Q: What does mBJ give for monoclinic TaLaPbSrO6 (Cm, monoclinic) (remark: doubtful)?
A: The directionally averaged hole effective mass (harmonic mean) is 2.518 mₑ.

Task: estimate the DFT-HSE06 result for KNbO3 (P4mm) (-4.5% uniaxial strain along [001], other dimensions held).
Answer: theoretical band gap 2.91 eV

Task: estimate the PBEsol+DMFT result for monoclinic Ag2NaPd3O6 (P2/m, monoclinic).
Answer: long-time d-shell moment in the paramagnet (maximum over sites) 0.006 μB, largest unscreened (instantaneous) d-shell local moment 0.864 μB and effective mass enhancement 1.020

Task: estimate the PET-MAD-S 1.6 (machine-learned potential) result for 1T-PtTe2 ([1-100]–[11-20] shear strain: +2.25%) (remark: without LO-TO splitting).
Answer: highest optical phonon frequency at Γ 164 cm^-1

Q: What does DFT-PBEsol give for Cu2In2Te3S (C2)?
A: The avg. distance from S to its 4 NNs is 2.398 angstrom and the avg. distance from Te to its 4 NNs is 2.687 angstrom.

Task: estimate the DFT-r2SCAN result for tetragonal BaGe2 (I41/amd, tetragonal) (lattice parameters set to BaSi2 values).
Answer: DOS within ~0.2 eV of EF 0.320 states/eV per atom, ρ0λ averaged over transport directions 29.77 10⁻¹⁶ Ω m² and ρλ perpendicular to the c-axis 25.62 10⁻¹⁶ Ω m²

Task: estimate the DFT-r2SCAN result for Rh2CuGa (Fm-3m).
Answer: formation energy -0.41 eV atom⁻¹

Q: What does PET-OMat-S (machine-learned potential) give for YCu4Al2 (I4/mmm)?
A: The volume is 15.0 Å^3/atom.

Q: What does DFT-HSE06 give for hexagonal NbB2 (+0.8% isotropic strain within the (10-10) plane)?
A: The theoretical band gap is 0.00 eV.
When unstrained NbB2 (P6/mmm) is measured, the band gap is 0 eV (a metal, no gap).

Q: What does DFT-PBEsol give for Zr3In (P63/mmc)?
A: The volume is 21.6 Å^3/atom.
In the lab, Zr3In (Pm-3m) shows a volume of 22.18 Å³/atom (diffraction).

Q: What does DFT-PBEsol give for chalcopyrite SnMgAs2 (I-42d, tetragonal) (lattice parameters set to CdSnAs2 values)?
A: The theoretical direct gap Eg,dir is 0.426 eV.

Task: estimate the TPSSh result for cubic GaVF3 (Pm-3m, cubic).
Answer: volume 14.0 Å^3/atom

Q: What does DFT-r2SCAN give for trigonal HfZr2C2N (P-3m1, trigonal) (lattice parameters set to Zr2NbC2N values)?
A: The out-of-plane (c-axis) ρλ product is 22.04 10⁻¹⁶ Ω m².

Task: estimate the DFT-HSE06 result for MgCeCo2P2 (P-3m1).
Answer: theoretical band gap 0.00 eV

Q: What does DFT-PBEsol give for MgCdSn2O6 (R3)?
A: The frequency of the lowest Γ-point optical mode (negative values denote imaginary frequencies) is 106.2 cm^-1, the direction-averaged optical dielectric constant is 4.693, the directionally averaged long-wavelength refractive index is 2.166 and the linear birefringence (e-ray index minus o-ray index) is -0.025.

Task: estimate the DFT-r2SCAN result for Li2CdI4 (Cmmm) (remark: without LO-TO splitting).
Answer: highest optical phonon frequency at Γ 258 cm^-1

Q: What does DFT-r2SCAN give for monoclinic In2Ba3As4 (C2/m, monoclinic)?
A: The effective mass of electrons is 0.30 mₑ.

Q: What does OFR2 give for tetragonal NiPt2Fe (P4/mmm, tetragonal) (-0.75% strain applied along the [001] axis)?
A: The theoretical band gap is 0.00 eV.

Q: What does r2SCAN+rVV10 give for trigonal HgMgSeTe (P3m1, trigonal) (remark: doubtful: the gap is so narrow that the bands may be crossed or inverted)?
A: The theoretical direct gap Eg,dir is 0.127 eV.

Q: What does DFT-r2SCAN give for tetragonal NiRh2Sb (I4/mmm, tetragonal) (remark: without LO-TO splitting)?
A: The highest optical phonon frequency at Γ is 224 cm^-1.

Task: estimate the DFT-HSE06 result for Al2AsSb (I-42d).
Answer: theoretical band gap 1.84 eV

Task: estimate the DFT-HSE06 result for hexagonal VSi2 (P6222, hexagonal) (lattice parameters set to HfSi2 values) (remark: without LO-TO splitting).
Answer: highest optical phonon frequency at Γ 290 cm^-1

Task: estimate the DFT-PBEsol result for hexagonal Sr2Li2PAs (P-6m2, hexagonal).
Answer: frequency of the lowest Γ-point optical mode (negative values denote imaginary frequencies) 92.28 cm^-1, direction-averaged lattice contribution to the thermal conductivity at 300 K 2.517 W/(m·K), in-plane (⊥ c) lattice thermal conductivity at 300 K 2.547 W/(m·K), κph ∥ c at 300 K 2.458 W/(m·K) and directionally averaged lattice thermal conductivity at 300 K without isotope scattering 2.544 W/(m·K)

Task: estimate the PET-OMat-S (machine-learned potential) result for rhombohedral Sc3LuO6 (R-3, rhombohedral).
Answer: Hill-averaged shear modulus GH 73.37 GPa, isotropic Young's modulus in the Voigt–Reuss–Hill (VRH) scheme 186.4 GPa, C11 295.7 GPa, C12 112.4 GPa, C13 66.45 GPa and C33 183.0 GPa

Q: What does PET-OMat-S (machine-learned potential) give for Hf2ZrLiN (P4/mmm)?
A: The frequency of the lowest Γ-point optical mode (negative values denote imaginary frequencies) is 112.6 cm^-1.

Task: estimate the r2SCAN+rVV10 result for rhombohedral ZnPt2Ba2 (R-3m, rhombohedral) (lattice parameters set to Ba2Rh2Zn values).
Answer: DOS within ~0.2 eV of EF 0.505 states/eV per atom

Task: estimate the DD-r2SCANH result for gamma-TaNO (-2.4% isotropic strain within the (001) plane).
Answer: theoretical band gap 3.65 eV
As measured, unstrained TaNO (C2/m) has an optical gap of 2.15 eV (roughly, at an unstated temperature).

Q: What does MACE-MPA-0 (machine-learned potential) give for tetragonal Al3CuRh (I4mm, tetragonal)?
A: The C44 is 1.98 GPa, the Voigt-Reuss-Hill Poisson ratio ν_VRH is 0.427, the polycrystalline longitudinal elastic wave velocity vl is 4.801 km s⁻¹, the isotropic aggregate VS is 1.710 km s⁻¹ and the Debye temperature from elastic wave velocities is 239.4 K.

Q: What does DFT-PBEsol give for A15 IrV3 (Pm-3n, cubic) (+1.2% isotropic strain within the (111) plane) (remark: without LO-TO splitting)?
A: The highest optical phonon frequency at Γ is 326 cm^-1.

Task: estimate the rVV10 result for orthorhombic FeBr4 (Cmmm, orthorhombic).
Answer: highest Γ-point phonon frequency of the simulation cell 264.8 cm^-1 and largest on-site spin moment 1.834 μB

Task: estimate the r2SCAN+D3(BJ) result for rhombohedral AlCsSbH (R3m, rhombohedral) (remark: doubtful: it includes the strain energy of another functional's geometry).
Answer: formation energy -0.46 eV atom⁻¹

Task: estimate the DFT-HSE06 result for orthorhombic OsTi3 (Immm, orthorhombic).
Answer: volume 15.7 Å^3/atom